First-principles data

Within r²SCAN, hexagonal Ti2WC3 in P63/mmc, hexagonal (no spin) is found to have a formation energy of -0.58 eV/atom.

tetragonal K3Sr5Ge4Ta4O24 in P4/mmm, tetragonal was studied in r²SCAN, where its magnetic moment equals 0.00 μB/atom.

orthorhombic Sr3Bi2Cu2O8 in Ccc2, orthorhombic was studied in PBEsol, where its formation energy equals -1.75 eV/atom.

trigonal Sb3AsTe2 in P-3m1, trigonal was studied in r2SCAN+D4, where its volume equals 30.5 Å³/atom.

the trigonal CuScTi2N4(01-12) surface in P-3m1, trigonal was studied in r²SCAN, where its surface energy equals 1.30 J/m2.

trigonal silver bismuth sulphide (AgBiS2) in P3m1, trigonal was studied in r²SCAN, where its formation energy equals -0.31 eV/atom. Measurements on AgBiS2 (phase not stated) find a formation enthalpy of -118.6 kJ/mol (298 K, EMF).

Within r2SCAN with the RPA's correction, a neutral vacant N site (Va_{N}) in hexagonal TiMoN2 in P63/mmc, hexagonal is found to have an energy of a vacancy of N with the RPA's correction of 0.61 eV.

Within r2SCAN+rVV10, tetragonal K2ScCuP2 in P-4m2, tetragonal is found to have a formation energy of -0.82 eV/atom.

Within r²SCAN, calcium dicarbide-III is found to have an electronic permittivity by r2SCAN of 3.67.

Within r²SCAN, the hexagonal Mo3AlB8(10-11) surface in P6/mmm, hexagonal is found to have a surface energy of 1.55 J/m2.

tetragonal Cs2BaZn4Ga4Sb8O32 in P-4, tetragonal was studied in r²SCAN (remark: with most of the surface rearranged), where its elongation of the equilibrium shape equals 2.25, its share of the equilibrium shape on its main form of face equals 46 %, its mean surface energy of the equilibrium shape equals 0.89 J/m² and its formation energy of a 5 nm particle equals -1.689 eV per atom.

tetragonal perovskite barium metatitanate was studied in HSE06, where its calculated band gap equals 3.37 eV. Measurements on it find a band gap of 3.3 eV (n-type).

Within r²SCAN, triclinic Pt10As3Te17 in P-1, triclinic (no spin) is found to have a volume of 24.9 Å³/atom.

the orthorhombic Zr6ReZn5(1 3 2) surface in Cmmm, orthorhombic was studied in r²SCAN, where its surface energy equals 1.88 J/m2.

tetragonal KCuP2S6 in I4/mcm, tetragonal (no spin) was studied in r²SCAN, where its density equals 2.10 g/cm³ and its cohesive energy equals 3.38 eV/atom.

Within r²SCAN, alpha-Rh2As is found to have a bulk modulus of 212 GPa.

orthorhombic BeSiAs2 in Pmc21, orthorhombic was studied in HSE06, where its calculated least direct gap equals 1.54 eV and its density equals 4.12 g/cm³.

trigonal K3Ta2As4O12Cl in P-3, trigonal was studied in HSE06, where its calculated band gap equals 4.31 eV.

Within r²SCAN, the tetragonal Ir4Zn(1 2 1) surface in I4/m, tetragonal is found to have a work function of 5.26 eV.

monoclinic AgNi2O4 in P2/m, monoclinic was studied in r²SCAN (remark: the magnetic order is undecided), where its largest atomic moment equals 0.87 μB, its magnetisation equals 0.14 T, its size of the spin polarisation at Fermi level equals 46 % and its lead of parallel spins over the best other order equals 3 meV per magnetic atom.

Within r²SCAN, zinc blende manganous sulfide is found to have a formation energy of -1.12 eV/atom. Experimentally, it has a formation enthalpy of -47.6 kcal/mol (β, sphalerite, 298 K).

Within r2SCAN+rVV10, tetragonal ScGeSe in P4/nmm, tetragonal (remark: with most of the surface rearranged) is found to have an elongation of the equilibrium shape of 1, a flatness of the equilibrium shape of 1.59, a share of the equilibrium shape on its main form of face of 45 %, a mean surface energy of the equilibrium shape of 0.73 J/m², a formation energy of a 5 nm particle of -1.090 eV per atom and a sphericity of the equilibrium shape of 0.90.

The (001) surface of Pr12AlGe8Si3 in Amm2 was studied in r²SCAN (remark: on the second side of (001), next to Al and Pr, at a higher saddle than the lowest, with the bond at 1.21 Å), where its transition-state energy for splitting N2 in r2SCAN equals -0.27 eV.

triclinic GaAl3O6 in P-1, triclinic was studied in HSE06, where its calculated band gap equals 5.77 eV. In experiments on GaAl3O6 (alloy, R-3c), the band gap is 7.88 eV (film, XPS energy-loss onset).